Computed values

## cuprite-type Ag2O in No. 224, under an applied pressure of 2 GPa
PET-OMat-S (machine-learned potential) results
remark: without LO-TO splitting
highest Γ-point phonon frequency: 537 cm^-1
measured: Ag2O (Pn-3m) at ambient pressure: highest zone-centre phonon = 540 cm⁻¹ (powder, 300 K, far-infrared absorption)

## TiHfO2S2 in No. 65
MACE-MPA-0 (machine-learned potential) results
atomic volume: 16 Å³/atom